compound	space group	case	method	net moment [μB per atom]	measured
tetragonal NbRuSr<sub>2</sub>O<sub>6</sub>	I4/m, no. 87	-0.8% biaxial strain in the (001) plane	PBE	0.10	-
orthorhombic SnFeCu<sub>2</sub>S<sub>4</sub>	Fmm2, no. 42	-	PBE0	0.00	-
Li3MnB2O6	P21/c	-	PBE+U	0.00	-
cubic AlMn<sub>3</sub>C	Pm-3m, no. 221	spins ferromagnetic	TPSS	0.79	AlMn3C (Pm-3m): net moment = 0.72 μB/atom (extrapolated to 0 K, from the saturation magnetisation, on an induction-melted alloy)